First-principles data

BeAs₂ (beryllium arsenide) in C2/c, temperature: 300 | r²SCAN | lattice thermal conductivity κ_L in the c direction at 300 K from the phonon BTE with the r2SCAN functional 41.59 W/m·K
Ba₃Ag₂Si₂Te₈ in I4̄2d, temperature: 300 | r2SCAN+rVV10 | lattice thermal conductivity κ_L in the c direction at 300 K from the phonon BTE with the r2SCAN functional 0.36 W/m·K
zircon-type LuVO₄ in I4₁/amd, temperature: 300 | r²SCAN | lattice thermal conductivity κ_L in the c direction at 300 K from the phonon BTE with the r2SCAN functional 7.48 W/m·K [measured: thermal conductivity = 8 W/(m K) (single crystal, along c, undoped, approximate literature average)]
SnGe₄Te₅ in R3m, temperature: 300 | r2SCAN+rVV10 | lattice thermal conductivity κ_L in the c direction at 300 K from the phonon BTE with the r2SCAN functional 1.36 W/m·K
thortveitite (Sc2Si2O7) in C2/m, temperature: 300 | r²SCAN | lattice thermal conductivity κ_L in the c direction at 300 K from the phonon BTE with the r2SCAN functional 10.73 W/m·K | κ_lat/α_linear (r2SCAN, 300 K) 3.74 MW/m [measured: thermal conductivity = 9.3 W/(m K) (polycrystal, 295 K, steady-state thermoreflectance)]
Na₃V₅O₁₄ (sodium vanadium oxide) in P1̄, temperature: 300 | r2SCAN+rVV10 | lattice thermal conductivity κ_L in the c direction at 300 K from the phonon BTE with the r2SCAN functional 1.02 W/m·K
MoP₂S₂ in P3m1, temperature: 300 | r2SCAN+rVV10 | lattice thermal conductivity κ_L in the c direction at 300 K from the phonon BTE with the r2SCAN functional 0.72 W/m·K
CrMoN₄ (chromium molybdenum nitride) in Pmmn, temperature: 300 | r²SCAN | lattice thermal conductivity κ_L in the c direction at 300 K from the phonon BTE with the r2SCAN functional 82.94 W/m·K | relative increase in r²SCAN κ_lat at T = 300 K on removing phonon-isotope scattering 19.7 %